## Pb2TmSbO6 in C2/c
hybrid DFT (HSE06) results
remark: 4f levels left out
theoretical direct band gap: 3.93 eV
theoretical Eg^SOC: 3.69 eV

## MnP-type PdSi
DFT (r2SCAN) results
V/N: 14.8 Å3/atom
measured: volume 14.51 Å³/atom (diffraction)

## Cu4FeSe4 in I-42m
DFT (r2SCAN) results
E_f: -0.27 eV per atom

## HfSe2S in P21/m
HSEsol results
theoretical energy band gap: 1.06 eV

## ordered MgTe0.2Se0.8 in I-4m2
an optimally tuned hybrid (PBE-based) results
tuned fraction of short-range exact exchange: 44.5 %
position variance ⟨r²⟩ − ⟨r⟩² of the tuning Wannier function: 2.74 Å²

## HoIn6Ni4 in I-42m
DFT (r2SCAN) results
V/N: 18.9 Å3/atom

## Ti6GaC4 in Pmmn
DFT (r2SCAN) results
V/N: 12.3 Å3/atom

## Al6CrLu17O36 in P1
DFT (r2SCAN) results
E_f: -3.63 eV per atom

## F12P4Pd in I-43m
r2SCAN+rVV10 results
E_f: -2.46 eV per atom

## B2O3-II
a fit to the RPA's screening (on r2SCAN's bands) results
reciprocal screening length: 1.57 Å⁻¹

## BaF6Ge in R-3m
r2SCAN+U results
E_f: -3.39 eV per atom

## Co2Hf2Zn (210) surface in P4/mbm
DFT (r2SCAN) results
workfunction: 3.67 eV

## AuHf12O32Sn3 in P1
DFT (r2SCAN) results
remark: the magnetic order is undecided
magnetic moment per atom: 0.02 μB/atom

## AuLaS2 in Pbcm
DFT (r2SCAN) results
G-modulus: 26 GPa
elastic modulus (E): 68 GPa

## TiFe in Pm-3m, (110) surface, no spin
DFT (r2SCAN) results
workfunction: 4.52 eV

## FeB-type YCu in Pnma
DFT (r2SCAN) results
RMS Fermi velocity vF,rms: 3.42 10⁵ m/s
unscreened plasma frequency along a: 3.26 eV
plasma frequency along the b axis: 2.90 eV
Drude plasma frequency for E ∥ c: 2.90 eV